DFT results

| compound | symmetry | case | measured | functional | cell volume per atom [Å^3/atom] |
|---|---|---|---|---|---|
| K3S2O | P3, no. 143 | (0001) in-plane biaxial strain of +1.6% | - | SevenNet-l3i5 (machine-learned potential) | 27.5 |
| K2NaCl3 | P-3m1, no. 164 | (0001) in-plane biaxial strain of +0.75% | - | GGA-PBE | 29.0 |
| Co2Au3In3 | P3m1, no. 156 | under uniaxial strain of -1.5% in the [0001] direction | - | rVV10 | 21.6 |
| Hf2Pb3C3Sn2 | R3m, no. 160 | pressure: 6 GPa | - | GGA-PBE | 20.9 |
| Cu3IBr2 | P-3m1, no. 164 | - | - | AM05 | 19.7 |
| K5Cl4Br | R-3m, no. 166 | - | - | GGA-PBEsol | 31.3 |
| Mn3AuZn2 | Cmmm, no. 65 | under uniaxial strain of +0.8% in the [001] direction | - | GGA-PBEsol | 13.8 |
| BiI3 | P-3 | +2.4% biaxial strain in the (0001) plane | unstrained BiI3 (P-3): volume = 41.94 Å³/atom (diffraction) | PET-OMAD-S+D3(BJ) (machine-learned potential) | 42.0 |
| CsRbAg2F6 | P4/mmm, no. 123 | P4/mmm-ordered, unlike-pair fraction 33% | - | DFT-LDA | 15.6 |
| GeSi2O6 | C222 | +1.2% biaxial strain in the (100) plane | - | MACE-MPA-0 (machine-learned potential) | 15.0 |
| Al2PAs | P3m1, no. 156 | - | - | GGA-PBE | 22.2 |
| In2AsSb | P-4m2, no. 115 | (100) in-plane biaxial strain of -0.75% | - | GGA-PBE | 32.7 |
| Ag9InSnBi | Amm2, no. 38 | under uniaxial strain of -0.75% in the [100] direction | - | GGA-PBEsol | 18.5 |
| TiWTaC3 | P3m1, no. 156 | (0001) in-plane biaxial strain of -1.5% | - | GGA-PBEsol | 10.2 |
| CsPb4As3 | P4/mmm, no. 123 | - | - | r²SCAN | 35.7 |
| RbH8AlN4 | P4/n, no. 85 | - | volume = 10.55 Å³/atom (diffraction) | SevenNet-l3i5+D3(BJ) (machine-learned potential) | 9.7 |
| In2AlGaAs3Sb | Pmm2 | - | - | GGA-PBEsol | 26.8 |
| SnGeSi2O8 | Pm, no. 6 | - | - | GGA-PBE | 9.6 |
| B1 PbSe | - | - | volume = 28.45 Å³/atom (120 K, diffraction) | GFN1-xTB (tight binding) | 26.0 |
| In3ScN4 | Pm, no. 6 | - | - | GGA-PBE | 15.7 |
| Hf2ZrTi2N5 | R-3m, no. 166 | under uniaxial strain of +0.75% in the [0001] direction | - | MACE-MPA-0 (machine-learned potential) | 11.0 |
| Cr6ZnGeC2 | P4/mmm, no. 123 | - | - | GGA-PBEsol | 11.1 |
| KLaSn2O6 | Amm2, no. 38 | (010) in-plane biaxial strain of -1% | - | PET-OMat-S (machine-learned potential) | 13.7 |
| In2GaAlSe6 | R3, no. 146 | - | - | GGA-PBE | 24.1 |
| rock-salt ErSb | Fm-3m | - | volume = 28.46 Å³/atom (diffraction) | r²SCAN | 29.8 |
| monoclinic NiWO4 | - | spins antiparallel between neighbouring (100) planes | NiWO4 (P2/c): volume = 10.65 Å³/atom (diffraction) | GGA-PBE | 10.9 |
| PtPdSi2 | Pmn21 | - | - | MACE-MPA-0 (machine-learned potential) | 15.0 |
| KScSn2O6 | Amm2, no. 38 | pressure: 10 GPa | - | MACE-MPA-0 (machine-learned potential) | 12.9 |
| Ru5Pt3 | Pmm2 | -1% uniaxial strain along [100] | - | GGA-PBE | 14.4 |
| gray tin (Sn) | - | - | volume = 34.19 Å³/atom (diffraction) | GGA-PBEsol | 34.8 |
| CdGa2S4 | Fd-3m, no. 227 | under uniaxial strain of -1.2% in the [001] direction | unstrained CdGa2S4 (I-4): volume = 22.37 Å³/atom (diffraction) | MACE-MPA-0+D3(BJ) (machine-learned potential) | 19.8 |
| Ga2Al5As7 | C2, no. 5 | - | - | GGA-PBEsol | 23.0 |